Simulation summary

1. Ni4Sn (R-3m, rhombohedral): HSE net magnetic moment μ 0.6 Bohr magnetons per atom
2. UAsTe (P4/nmm, tetragonal): GGA-PBEsol net magnetic moment μ 0.7 Bohr magnetons per atom; vs observed: UAsTe (I4/mmm): saturation moment per atom 0.43 μB (magnetization)
3. Ag2MnSeO6 (R3), spins 120° spiral: PBEsol+U net magnetic moment μ 0.0 Bohr magnetons per atom
4. MnCu3 (Pm-3m, cubic): SCAN+rVV10 (remark: not the ground state) net magnetic moment μ 1.1 Bohr magnetons per atom
5. MnPd5As (P4/mmm), spins up-up-down: GGA-PBEsol net magnetic moment μ 0.2 Bohr magnetons per atom
6. CoAgCu3 (R3m), -3% biaxial strain in the (0001) plane: r²SCAN net magnetic moment μ 0.4 Bohr magnetons per atom
7. Fe6PtPdNi2 (P4mm, tetragonal): WC net magnetic moment μ 1.8 Bohr magnetons per atom
8. MnPt2Se6 (C2/m, monoclinic), (001)-layered antiferromagnetic order: HSE net magnetic moment μ 0.0 Bohr magnetons per atom
9. SrMgCoGa2 (P4/mmm, tetragonal), moments aligned ferromagnetically: r²SCAN net magnetic moment μ 0.2 Bohr magnetons per atom
10. MgCo6GaC2 (Fm-3m, cubic), +3% uniaxial strain parallel to [111]: GGA-PBEsol net magnetic moment μ 0.1 Bohr magnetons per atom
11. MnAgTl2Te4 (I-42m, tetragonal): HSE net magnetic moment μ 0.6 Bohr magnetons per atom
12. Ca2TaTiO6 (R3, rhombohedral), using the Ca2TaPbO6 cell parameters: GGA-PBEsol net magnetic moment μ 0.1 Bohr magnetons per atom
13. CsVAs2O7 (C2, monoclinic), ε_biax = +4.5% in the (010) plane: HSE net magnetic moment μ 0.2 Bohr magnetons per atom
14. Fe2Mn (Immm, orthorhombic): optB86b-vdW (remark: not the ground state; doubtful) net magnetic moment μ 0.6 Bohr magnetons per atom
15. CrFe5Pd2 (I4/mmm, tetragonal): rVV10 (remark: doubtful) net magnetic moment μ 1.1 Bohr magnetons per atom
16. CsReF6 (R-3, rhombohedral): optB86b-vdW net magnetic moment μ 0.2 Bohr magnetons per atom